Computed values

Calculations on zincblende indium nitride (-4.5% biaxial strain parallel to (110)) with DFT-r2SCAN yield an energy relative to the unstrained cell of 48.84 meV/atom and a mean in-plane stress, positive in tension of -11.00 GPa.

With DFT-PBEsol, we obtain for ZnCdSi2P3As in P1 (remark: doubtful) a mean electronic relative permittivity of 11.61 and a long-wavelength refractive index (mean over directions) of 3.408.

With DFT-r2SCAN, we obtain for VPt3Zn2 in P4/mmm a computed band gap of 0.00 eV.

Calculations on calcium carbonate in Imm2 with DFT-r2SCAN yield a volume of 11.9 Å³/atom. When CaCO3 (R-3c) is measured, the volume is 12.29 Å³/atom (298 K, diffraction).

With r2SCAN+rVV10, we obtain for GeBi2Te4 in R-3m (cell parameters taken from SnBi2Te4) a lowest optical phonon at the zone centre (negative if imaginary) of -32.99 cm⁻¹.

With DFT-HSE06, we obtain for ordered In0.5Al0.5P0.5Sb0.5 in R3m (-3.6% biaxial strain parallel to (0001)) a computed band gap of 0.00 eV.

With DFT-HSE06, we obtain for wurtzite ZnTe in P63mc (+1.5% uniaxial strain along [11-20], other dimensions held) a computed smallest direct gap of 2.162 eV. Experimentally, ZnTe (P63mc) has a band gap of 2.3 eV (nanostructure, micro-photoluminescence of single nanowires at room temperature).

With DFT-PBEsol, we obtain for pyrite titanium dioxide a volume of 9.5 Å³/atom. As measured, TiO2 (P42/mnm) has a volume of 10.40 Å³/atom (diffraction).

With DFT (LDA), we obtain for ordered Cd0.75Zn0.25S0.75Te0.25 in Pm a formation energy of -0.62 eV/atom.

Calculations on CaBi2HfO6 in R3 with DFT-PBEsol yield a formation energy of -2.30 eV/atom.

With vdW-DF3-opt2, we obtain for HgAsP in R3m a volume of 25.2 Å³/atom.

With HSE06+D3(BJ), we obtain for Ag2TeCl6 in R-3 a formation energy of -0.63 eV/atom.